Ca2Co2SnSi [P4mm] (superlattice with a 1 + 1 repeat) was studied in v2-sregTM, where its density of states within about 0.4 eV of the Fermi level equals 0.736 states/eV per atom.
Within HSE06, Zr6PtPd [Pm-3] is found to have a density of states within about 0.4 eV of the Fermi level of 0.794 states/eV per atom.
Within GFN1-xTB (tight binding), 3R-NbS2 is found to have a density of states within about 0.4 eV of the Fermi level of 0.949 states/eV per atom.
Within LDA (VWN), Zr2Sc2Co3Ga [P4mm] (superlattice with a 2 + 2 repeat) is found to have a density of states within about 0.4 eV of the Fermi level of 0.764 states/eV per atom, a spin polarisation near the Fermi level of 2.23 % and a largest spin moment on one atom of 0.527 μB.
CsCl-type VRu was studied in vdW-DF-cx, where its density of states within about 0.4 eV of the Fermi level equals 1.686 states/eV per atom.
Within rMGGAC, CrWB8 [P2/m] (superlattice with a 1 + 1 repeat) is found to have a density of states within about 0.4 eV of the Fermi level of 0.125 states/eV per atom.
Within r2SCAN, GdCu2 [Imma] is found to have a density of states within about 0.4 eV of the Fermi level of 0.635 states/eV per atom, a spin polarisation near the Fermi level of 10.85 % and a largest spin moment on one atom of 7.199 μB.
Within BEEF-vdW, Nb2SiC [P63/mmc] is found to have a density of states within about 0.4 eV of the Fermi level of 0.392 states/eV per atom.
BaAg2 [P6/mmm] was studied in v2-sregTM, where its density of states within about 0.4 eV of the Fermi level equals 0.453 states/eV per atom.
Gd2BiO2 [I4/mmm] was studied in PBEsol+SOC, where its density of states within about 0.4 eV of the Fermi level equals 0.227 states/eV per atom, its largest spin moment on one atom equals 6.723 μB and its largest orbital moment on one atom, in size equals 0.042 μB.
Within HSE12s, CeIrSi [I41md] is found to have a density of states within about 0.4 eV of the Fermi level of 0.789 states/eV per atom.
V4MoWMnFe [Pmm2] (superlattice with a 1 + 1 repeat) was studied in HISS, where its density of states within about 0.4 eV of the Fermi level equals 0.335 states/eV per atom.
CrIrCo [P21/m] was studied in MVS, where its density of states within about 0.4 eV of the Fermi level equals 1.011 states/eV per atom.
PdAu [P-3m1] (superlattice with a 3 + 3 repeat) was studied in LDA, where its density of states within about 0.4 eV of the Fermi level equals 0.827 states/eV per atom.
Fe2CuCo2NiCdGa [Pmm2] (superlattice with a 1 + 1 repeat) was studied in rev-vdW-DF2, where its density of states within about 0.4 eV of the Fermi level equals 0.754 states/eV per atom, its spin polarisation near the Fermi level equals -49.11 % and its largest spin moment on one atom equals 2.752 μB.
L10 CoPt was studied in r2SCAN, where its density of states within about 0.4 eV of the Fermi level equals 0.834 states/eV per atom, its spin polarisation near the Fermi level equals -63.38 % and its largest spin moment on one atom equals 2.114 μB. When CoPt (P4/mmm) is measured, the ordered moment is 1.7 μB (for Co, on a powder).
Nb2Co4AlGa [P4/mmm] (superlattice with a 1 + 1 repeat) was studied in r2SCAN+SOC, where its density of states within about 0.4 eV of the Fermi level equals 0.246 states/eV per atom, its largest spin moment on one atom equals 1.154 μB and its largest orbital moment on one atom, in size equals 0.031 μB.
Within LDA, HfZrGa2Sn4 [Cmmm] (superlattice with a 1 + 1 repeat) (remark: doubtful: differences from other cells or methods may come from unequal k-meshes, smearings or other settings) is found to have a density of states within about 0.4 eV of the Fermi level of 0.599 states/eV per atom.
Within PBEsol, CoRuNiAl [P4/nmm] (superlattice with a 1 + 1 repeat) is found to have a density of states within about 0.4 eV of the Fermi level of 1.178 states/eV per atom, a spin polarisation near the Fermi level of -18.46 % and a largest spin moment on one atom of 1.060 μB.
Within HSE06, FeRuAlP [Pmm2] (superlattice with a 1 + 1 repeat) (remark: doubtful: the cell isn't fully relaxed) is found to have a density of states within about 0.4 eV of the Fermi level of 0.290 states/eV per atom, a spin polarisation near the Fermi level of -18.23 % and a largest spin moment on one atom of 2.827 μB.
Within TASK, D03 Fe3Ga [Fm-3m] is found to have a density of states within about 0.4 eV of the Fermi level of 0.670 states/eV per atom, a spin polarisation near the Fermi level of -57.87 % and a largest spin moment on one atom of 2.677 μB. In experiments on it, the ordered moment is 2.18 μB (for Fe, 298 K, site D).
Within r2SCAN, WNi2 [Cmcm] is found to have a density of states within about 0.4 eV of the Fermi level of 0.662 states/eV per atom.
Within HISS, Sc4Hf2TlIn [P4/mmm] (superlattice with a 1 + 1 repeat) is found to have a density of states within about 0.4 eV of the Fermi level of 0.743 states/eV per atom.
Within SOGGA, Nb2SeS [Pmm2] (superlattice with a 1 + 1 repeat) is found to have a density of states within about 0.4 eV of the Fermi level of 0.578 states/eV per atom, a shear modulus (Hill average) of 99.16 GPa, a Young's modulus (Hill average) of 251.5 GPa, a Poisson's ratio (Hill average) of 0.268, a longitudinal speed of sound in a polycrystal of 6.392 km/s and a transverse speed of sound in a polycrystal of 3.598 km/s.
Within HSE12s, Pt3PdCoNiSi3Ge3 [Pm] (superlattice with a 1 + 1 repeat) is found to have a density of states within about 0.4 eV of the Fermi level of 0.122 states/eV per atom.
Within PBEsol, Ni2GaSnAl [P2/m] (superlattice with a 1 + 1 repeat) is found to have a density of states within about 0.4 eV of the Fermi level of 0.255 states/eV per atom.
ScHf2P [Cmcm] was studied in MS0, where its density of states within about 0.4 eV of the Fermi level equals 0.771 states/eV per atom.
Within r2SCAN, Pt2CuAl3 [Cmmm] is found to have a density of states within about 0.4 eV of the Fermi level of 0.218 states/eV per atom.
HfTiCo2B6 [C2/m] (2 + 2 superlattice) was studied in PBEsol, where its density of states within about 0.4 eV of the Fermi level equals 0.273 states/eV per atom.
Within WC, ZrV2C [Cmcm] is found to have a density of states within about 0.4 eV of the Fermi level of 0.847 states/eV per atom.
cubic perovskite BaNbO3 was studied in BEEF-vdW, where its density of states within about 0.4 eV of the Fermi level equals 0.274 states/eV per atom.
Within TM, WMoRuRh [P4mm] (superlattice with a 3 + 3 repeat) is found to have a density of states within about 0.4 eV of the Fermi level of 0.794 states/eV per atom.